Calculations on trigonal Te (+3.6% uniaxial strain along [0001]) with PET-MAD-S 1.6 (machine-learned potential) (remark: without LO-TO splitting) yield a highest zone-center phonon of 134 cm⁻¹. Experimentally, unstrained Te (P3221) has a highest zone-centre phonon of 142 cm⁻¹ (Raman). With MACE-MPA-0 (machine-learned potential), we obtain for CdZn4S5 [I-4m2] (remark: without LO-TO splitting) a highest zone-center phonon of 308 cm⁻¹. With DFT-LDA, we obtain for ordered W0.5Mo0.5Si2 [No. 65] (+3% biaxial strain in the (100) plane, other dimensions held) (remark: without LO-TO splitting) a highest zone-center phonon of 399 cm⁻¹. With DFT (PBEsol), we obtain for Mg3ZnS4 [Pm-3m] (remark: without LO-TO splitting) a highest zone-center phonon of 316 cm⁻¹. Calculations on A-La2O3 with DFT (PBEsol) (remark: without LO-TO splitting) yield a highest zone-center phonon of 439 cm⁻¹. Experiment gives La2O3 (P-3m1) a highest zone-centre phonon of 408 cm⁻¹ (single crystal, Raman spectroscopy). With Tersoff (force field), we obtain for wurtzite Si0.5Ge0.5 (-2.4% biaxial strain in the (0001) plane) (remark: without LO-TO splitting) a highest zone-center phonon of 473 cm⁻¹. As measured, Si0.5Ge0.5 (diamond-type random alloy, Fd-3m) has a highest zone-centre phonon of 490 cm⁻¹ (film, 300 K, Raman scattering). With DFT (PBE), we obtain for CrMoO6 [P4/mmm] (remark: without LO-TO splitting) a highest zone-center phonon of 778 cm⁻¹. With PET-OMat-S (machine-learned potential), we obtain for ordered HgSe0.5Te0.5 [No. 156] (remark: without LO-TO splitting) a highest zone-center phonon of 146 cm⁻¹. With PET-MAD-S 1.6 (machine-learned potential), we obtain for AlBN2 [No. 160] (remark: without LO-TO splitting) a highest zone-center phonon of 1048 cm⁻¹. Calculations on V2Ir3Cu3 [No. 115] with PET-OMat-S (machine-learned potential) (remark: without LO-TO splitting) yield a highest zone-center phonon of 259 cm⁻¹. With MACE-MPA-0+D3(BJ) (machine-learned potential), we obtain for Ge2CO2 [I-4m2] (remark: without LO-TO splitting) a highest zone-center phonon of 662 cm⁻¹. With MACE-MPA-0 (machine-learned potential), we obtain for Sr2ZrSnO6 [I4/m] (remark: without LO-TO splitting) a highest zone-center phonon of 727 cm⁻¹. Calculations on CdZnSe2 [P3m1] with DFT (PBEsol) (remark: without LO-TO splitting) yield a highest zone-center phonon of 209 cm⁻¹. Calculations on ordered CdS0.5Se0.5 [No. 166] with DFT (PBEsol) (remark: without LO-TO splitting) yield a highest zone-center phonon of 218 cm⁻¹. Calculations on Al2AsSb [P3m1] (-3% biaxial strain in the (0001) plane) with DFT (PBEsol) (remark: without LO-TO splitting) yield a highest zone-center phonon of 369 cm⁻¹. With DFT-LDA, we obtain for an atomically thin sheet of GeS (+2.4% uniaxial strain in its plane, at right angles to a shortest lattice vector, other dimensions held) (remark: without LO-TO splitting) a highest zone-center phonon of 336 cm⁻¹. With MACE-MPA-0 (machine-learned potential), we obtain for Co2RuSi6 [No. 71] (remark: doubtful: it relaxed to a cell whose proportions differ from the given one's by over 8%; without LO-TO splitting) a highest zone-center phonon of 363 cm⁻¹. With MACE-MPA-0 (machine-learned potential), we obtain for Cr3Nb3Si2 [No. 155] (remark: without LO-TO splitting) a highest zone-center phonon of 298 cm⁻¹. With DFT (PBEsol), we obtain for ordered Hf0.25Zr0.75O2 [No. 111] (remark: without LO-TO splitting) a highest zone-center phonon of 707 cm⁻¹. With DFT (PBE), we obtain for ZnSiN2 [No. 166] (-2% biaxial strain in the (0001) plane) (remark: without LO-TO splitting) a highest zone-center phonon of 734 cm⁻¹. Calculations on AgCo [No. 187] with r2SCAN meta-GGA (remark: without LO-TO splitting) yield a highest zone-center phonon of 213 cm⁻¹. With DFT (PBEsol), we obtain for ordered Ga0.5Al0.5N [No. 156] (-1% uniaxial strain along [11-20]) (remark: without LO-TO splitting) a highest zone-center phonon of 703 cm⁻¹. Calculations on 2H-Si (+1.2% biaxial strain in the (0001) plane) with SevenNet-0 (machine-learned potential) (remark: without LO-TO splitting) yield a highest zone-center phonon of 406 cm⁻¹. When unstrained Si (4-layer polytype, P63/mmc) is measured, the highest zone-centre phonon is 516 cm⁻¹ (powder, Raman at room temperature). Calculations on ordered PbSe0.5Te0.5 [No. 166] with DFT (PBEsol) (remark: without LO-TO splitting) yield a highest zone-center phonon of 123 cm⁻¹.